First-principles data

Formula & Space group & System & lab value & Theory & Remark & Result \\
\hline
In5GaP6 & P1 & - & - & HSE06 & - & calculated largest gap near E_F 1.509 eV; calculated energy gap between occupied and unoccupied states 1.509 eV \\
Ca3MgO4 & Cmmm, no. 65 & Se dopant on an O site (next to 5 Ca and 1 Mg), 1 in 16 & - & B3PW91 & - & calculated largest gap near E_F 4.980 eV; calculated energy gap between occupied and unoccupied states 4.980 eV \\
Ga5AlP4As2 & Pm, no. 6 & Si dopant on a P site (site 1 of 4), 1 in 8 & - & vdW-DF3-opt2 & - & calculated largest gap near E_F 0.926 eV; calculated energy gap between occupied and unoccupied states 0.000 eV \\
Al6N5P & P31m, no. 157 & C dopant on a P site, 1 in 6 & - & r²SCAN & - & calculated largest gap near E_F 3.260 eV; calculated energy gap between occupied and unoccupied states 0.463 eV \\
chalcopyrite copper aluminum ditelluride & - & Hf dopant on a Cu site, 1 in 10 & undoped CuAlTe2 (chalcopyrite, I-42d): band gap = 2.06 eV (300 K) & PBEsol & doubtful: the moment doesn't fit the electron count, so bands are partly filled on this k-mesh & calculated largest gap near E_F 0.743 eV; calculated energy gap between occupied and unoccupied states 0.000 eV \\
GaAl7P8 & P-42m & neutral Al vacancy (site 3 of 4), 64-atom cell & - & HISS & doubtful & calculated largest gap near E_F 1.367 eV \\
GaAl2AsSb2 & P3m1, no. 156 & - & - & HSE06 & - & calculated largest gap near E_F 0.463 eV; calculated energy gap between occupied and unoccupied states 0.463 eV \\
CuIrGeS4 & Imma, no. 74 & - & - & DD-r2SCANH & - & calculated largest gap near E_F 1.232 eV; calculated energy gap between occupied and unoccupied states 1.232 eV \\
zinc silicate-V & - & - & Zn2SiO4 (willemite, R-3): band gap = 5.4 eV & WC & - & calculated largest gap near E_F 2.482 eV; calculated energy gap between occupied and unoccupied states 2.482 eV \\
ordered In0.375Ga0.625P & Fmm2, no. 42 & - & - & HSE06 & - & calculated largest gap near E_F 2.083 eV; calculated energy gap between occupied and unoccupied states 2.083 eV \\
Pb8S5Se3 & Pm & As substituting for S (site 2 of 5), 1 in 10 & - & MS0 & - & calculated largest gap near E_F 0.299 eV; calculated energy gap between occupied and unoccupied states 0.000 eV \\
zinc-blende beryllium sulfide & F-43m, no. 216 & Sb dopant on a S site, 1 in 27 & undoped BeS (F-43m): band gap = 5.5 eV & HSE06 & - & calculated largest gap near E_F 2.214 eV; calculated energy gap between occupied and unoccupied states 0.000 eV; net spin magnetic moment per cell 1 μ_B; max. atomic spin moment m_s 0.431 μ_B \\
scheelite lutetium orthovanadate & - & K dopant on a Lu site, 1 in 8 & undoped LuVO4 (I41/amd): band gap = 3.87 eV (luminescence excitation spectra) & HSE06 & doubtful: the cell isn't fully relaxed & calculated largest gap near E_F 3.413 eV; calculated energy gap between occupied and unoccupied states 0.418 eV; net spin magnetic moment per cell 2 μ_B; max. atomic spin moment m_s 0.278 μ_B \\
UPbO4 & Pbcm, no. 57 & Ca dopant on a Pb site, 1 in 4 & - & HSE06 & - & calculated largest gap near E_F 3.259 eV; calculated energy gap between occupied and unoccupied states 3.259 eV \\
3C-silicon carbide & - & - & band gap = 2.36 eV (3C, 300 K) & AM05 & - & calculated largest gap near E_F 1.233 eV; calculated energy gap between occupied and unoccupied states 1.233 eV \\
Rb2ScAgF6 & I4/mmm, no. 139 & - & - & r²SCAN & - & calculated largest gap near E_F 3.685 eV; calculated energy gap between occupied and unoccupied states 3.685 eV \\